First-principles data

DFT (r2SCAN) predicts that tetragonal H13Li5Ni2 (P4/mmm, #123) has a formation energy of -0.17 eV/atom.
hybrid DFT (HSE06) gives stannite-type Ag2FeS4Sn a volume of 23.4 Å³/atom. In experiments on Ag2FeS4Sn (I-42m), the volume is 22.57 Å³/atom (diffraction).
DFT (r2SCAN) predicts that orthorhombic ordered LiSe0.75S0.25 (Pmn21, #31) has a formation energy of -1.03 eV/atom.
hybrid DFT (HSE06) predicts that ilmenite-type TiSnO3 (R-3) has a calculated band gap of 2.18 eV. When it is measured, the band gap is 1.82 eV (powder, diffuse reflectance).
DFT (r2SCAN) gives hexagonal Be2Cu3Zr (P6/mmm, #191) a formation energy of -0.15 eV/atom.
DFT (PBE) predicts that rhombohedral AlFe3O6 (R3, #146) has a net magnetic moment of 0.50 μB/atom.
r2SCAN+rVV10 gives rhombohedral ordered PbGe0.5Si0.5O3 (R3, #146) a calculated least direct gap of 3.58 eV.
a study of an altermagnet's splitting in HSE06 (with r2SCAN's k-mesh correction) gives CuWO3F2 (Cc) a mean altermagnetic splitting in HSE06 of 0.027 eV.
r2SCAN+rVV10 predicts that Cs2NiHgH6 (Fm-3m) has a formation energy of -0.24 eV/atom.
DFT (r2SCAN) gives CoSnF7 (Cmcm) a calculated least direct gap of 1.52 eV.
hybrid DFT (HSE06) predicts that orthorhombic ClInO (Pmmn, #59) has a calculated least direct gap of 4.27 eV.
the learned potential PET-MAD (at r2SCAN's structures) gives orthorhombic Ca3Cu3Ge4 (Cmcm, #63) a formation energy by a learned potential of -0.515 eV per atom, a height by a learned potential above the mixture, or above the other try of -3 meV per atom and a pressure by a learned potential at DFT's cell of 0.2 GPa.
r2SCAN+U gives Cs2MnF5 (I4mm) a formation energy of -2.94 eV/atom.
r2SCAN with independent particles and HSE06's gap gives monoclinic LaNb3O6 (Cm, #8) (gap: HSE06, wavelength: 589, thickness: 500) a spread of the onset of absorption between polarisations of 0.16 eV, an absorption coefficient at 589 nm of 0.00 per μm, a limiting solar efficiency of a film 500 nm thick of 13.7 % and an electronic permittivity by independent particles of 7.70.
r2SCANh gives monoclinic Cl5MnV (C2/m, #12) a calculated band gap of 1.93 eV.
DFT (r2SCAN) gives Li5Cr2H13 (C2/m) a density of 1.67 g/cm³ and a cohesive energy of 2.49 eV/atom.
DFT (PBE) predicts that orthorhombic CrCs2Se2 (Ibam, #72) has a calculated least direct gap of 0.42 eV.
DFT (PBE) gives chalcopyrite GaLiSe2 a calculated band gap of 2.03 eV. In experiments on it, the band gap is 3.4 eV (powder, optical band gap).
DFT (r2SCAN) predicts that monoclinic B2Cu2S5Zn (P21, #4) (NM calculation) has a volume of 15.7 Å³/atom.
DFT (r2SCAN) gives rhombohedral F6IrMn (R-3, #148) a largest atomic moment of 3.83 μB and a lead of parallel spins over the best other order of 29.4 meV per magnetic atom.
DFT (PBE) gives tetragonal InNp2Pd2 (P4/mbm, #127) a largest atomic moment of 3.52 μB, a magnetisation of 0.00 T, a size of the spin polarisation at Fermi level of 0.0 % and a lead of parallel spins over the best other order of -51 meV per magnetic atom.
DFT (r2SCAN) predicts that orthorhombic Fe2GeN3 (Cmc21, #36) has a lead of the best altermagnetic order over the best other of 14.6 meV per magnetic atom, a mean altermagnetic splitting of 0.019 eV, a largest altermagnetic splitting of 0.06 eV and a spin polarisation of a current along its best direction of 10 %.
hybrid DFT (HSE06) gives elpasolite CuF6K2Na a calculated least direct gap of 4.21 eV.
DFT (r2SCAN) predicts that cubic F6Na2Zn (Fm-3m, #225) has a formation energy of -2.11 eV/atom.
DFT (PBE) predicts that antiperovskite Mn3NPd has a density of 7.87 g/cm³, an energy above competing phases of -16 meV/atom, a cohesive energy of 4.44 eV/atom and a states at Fermi level of 0.68 per eV per atom.
DFT (PBE) gives orthorhombic BaHgS2 (Pmc21, #26) a net magnetic moment of 0.00 μB/atom.
DFT (r2SCAN) gives Li4Ni3GaGe2 (R3m) a volume of 12.3 Å³/atom.
DFT (r2SCAN) predicts that trigonal CuMgP2Sc (P3m1, #156) has a bulk modulus of 63 GPa.
DFT (r2SCAN) gives triclinic Co2Li11N7 (P1, #1) a largest atomic moment of 1.21 μB, a magnetisation of 0.00 T and a lead of parallel spins over the best other order of -17.2 meV per magnetic atom.
DFT (r2SCAN) predicts that hexagonal BBeNi4 (P6222, #180) has a volume of 8.9 Å³/atom.
DFT (PBE) predicts that tetragonal B2KPt2 (I4/mmm, #139) has a net magnetic moment of 0.00 μB/atom.
r2SCAN+rVV10 gives Tl3CdSbO5 (P-1) a calculated band gap of 1.69 eV.